Calculations on tetragonal Sn2PbBaO6 (space group P4/mmm) with GGA-PBE (remark: without LO-TO splitting) yield a top zone-centre optical mode of 681 cm-1. Calculations on tetragonal ordered GeSe0.5S0.5 (space group P4/mmm) with PET-OMat-S (machine-learned potential) (remark: without LO-TO splitting) yield a top zone-centre optical mode of 136 cm-1. Calculations on Hf2ZrSSe5 (space group P3m1) (-0.8% biaxial strain in the (0001) plane) with PBE+D3(BJ) (remark: without LO-TO splitting) yield a top zone-centre optical mode of 319 cm-1. With optB88-vdW, we obtain for 1T-tantalum diselenide (remark: without LO-TO splitting) a top zone-centre optical mode of 257 cm-1. With GGA-PBEsol, we obtain for hexagonal titanium aluminide (space group P-6m2) (under 4 GPa) (remark: without LO-TO splitting) a top zone-centre optical mode of 362 cm-1. Calculations on PtSi (space group P213) with WC (remark: without LO-TO splitting) yield a top zone-centre optical mode of 313 cm-1. With PBE+D3, we obtain for cubic ordered In0.75Ga0.25As (space group P-43m) (at the lattice parameters of In3GaP4) (remark: without LO-TO splitting) a top zone-centre optical mode of 258 cm-1. With GGA-PBE, we obtain for tetragonal Sn2KCl5 (space group I4/mcm) (under 2 GPa) (remark: without LO-TO splitting) a top zone-centre optical mode of 237 cm-1. With PET-OMat-S (machine-learned potential), we obtain for monoclinic Pt3CoSi4 (space group Pm) (remark: without LO-TO splitting) a top zone-centre optical mode of 442 cm-1. With GGA-PBE, we obtain for InGa3N4 (space group Pm) (remark: without LO-TO splitting) a top zone-centre optical mode of 663 cm-1. Calculations on CaPd2P2 (space group I4/mmm) with GGA-PBEsol (remark: without LO-TO splitting) yield a top zone-centre optical mode of 450 cm-1. Calculations on cubic NiPd (space group Pm-3m) with GGA-PBE (remark: without LO-TO splitting) yield a top zone-centre optical mode of 208 cm-1. Calculations on ilmenite-type zinc metastannate ((0001)-plane biaxial strain: +0.5%) with PET-OMat-S (machine-learned potential) (remark: without LO-TO splitting) yield a top zone-centre optical mode of 579 cm-1. Calculations on rhombohedral ordered InP0.5Sb0.5 (space group R3m) with PET-OMat-S (machine-learned potential) (remark: without LO-TO splitting) yield a top zone-centre optical mode of 277 cm-1. With GGA-PBEsol, we obtain for cubic PtCo (space group Pm-3m) (remark: doubtful; without LO-TO splitting) a top zone-centre optical mode of 208 cm-1. As measured, Sb2Te3 (R-3m) at ambient pressure has a highest zone-centre phonon of 166.4 cm⁻¹ (Raman). Calculations on rhombohedral antimony(III) telluride (space group R-3m) (under 6 GPa) with CHGNet 0.3.0+D3(BJ) (machine-learned potential) (remark: doubtful: it relaxed to a cell whose proportions differ from the given one's by over 8%; without LO-TO splitting) yield a top zone-centre optical mode of 141 cm-1. Calculations on cubic NiTiSi (space group F-43m) (+1.6% [111] uniaxial strain) with GGA-PBE (remark: without LO-TO splitting) yield a top zone-centre optical mode of 327 cm-1. With PET-MAD-S 1.6+D3(BJ) (machine-learned potential), we obtain for Ba2ZrTiO6 (space group Amm2) (+1% biaxial strain in the (100) plane) (remark: without LO-TO splitting) a top zone-centre optical mode of 716 cm-1. With PET-OMat-S (machine-learned potential), we obtain for WMoCo6 (space group P-6m2) (remark: without LO-TO splitting) a top zone-centre optical mode of 292 cm-1. Calculations on rhombohedral CrGaO3 (space group R3c) with MACE-MPA-0 (machine-learned potential) (remark: without LO-TO splitting) yield a top zone-centre optical mode of 696 cm-1. With PET-OMat-S (machine-learned potential), we obtain for tetragonal AgRbCl2 (space group P4/mmm) (remark: without LO-TO splitting) a top zone-centre optical mode of 205 cm-1. With SevenNet-l3i5 (machine-learned potential), we obtain for tetragonal SnAl2BaO6 (space group P4/mmm) (remark: without LO-TO splitting) a top zone-centre optical mode of 826 cm-1. Calculations on tetragonal LiKTe (space group P4/nmm) ((001)-plane biaxial strain: +2%) with GGA-PBEsol (remark: without LO-TO splitting) yield a top zone-centre optical mode of 335 cm-1. With vdW-DF, we obtain for hexagonal silver hydride (space group P6_3mc) (remark: without LO-TO splitting) a top zone-centre optical mode of 909 cm-1. Calculations on monoclinic TaInS2Se2 (space group Pm) ((100)-plane biaxial strain: -0.5%) with PBE+D3(BJ) (remark: without LO-TO splitting) yield a top zone-centre optical mode of 330 cm-1. Calculations on tetragonal indium(I) selenide (space group I4/mmm) with r²SCAN (remark: doubtful: it relaxed to a cell whose proportions differ from the given one's by over 8%; without LO-TO splitting) yield a top zone-centre optical mode of 155 cm-1. When MoSSe (Janus 2H-type monolayer, P3m1) is measured, the highest zone-centre phonon is 444 cm⁻¹ (monolayer, 10 K, Raman). With PET-OMat-S+D3(BJ) (machine-learned potential), we obtain for MoSSe (space group P63mc) (+0.8% uniaxial strain along [1-100]) (remark: without LO-TO splitting) a top zone-centre optical mode of 438 cm-1. Experiment gives BN (hexagonal, AA' stacking, P63/mmc) a highest zone-centre phonon of 1366 cm⁻¹ (Raman spectroscopy). With LDA, we obtain for hexagonal boron nitride (space group P-6m2) (remark: without LO-TO splitting) a top zone-centre optical mode of 1418 cm-1. With GGA-PBEsol, we obtain for perovskite MgCNi3 (remark: without LO-TO splitting) a top zone-centre optical mode of 607 cm-1. With r²SCAN, we obtain for rhombohedral ordered In0.5Al0.5Sb (space group R3m) ([1-100]–[0001] shear strain: +4.5%) (remark: without LO-TO splitting) a top zone-centre optical mode of 311 cm-1. Calculations on rhombohedral CuCo (space group R-3m) with SevenNet-l3i5 (machine-learned potential) (remark: without LO-TO splitting) yield a top zone-centre optical mode of 295 cm-1. Calculations on monoclinic NbTi2N3 (space group C2/m) with MACE-MPA-0 (machine-learned potential) (remark: without LO-TO splitting) yield a top zone-centre optical mode of 561 cm-1.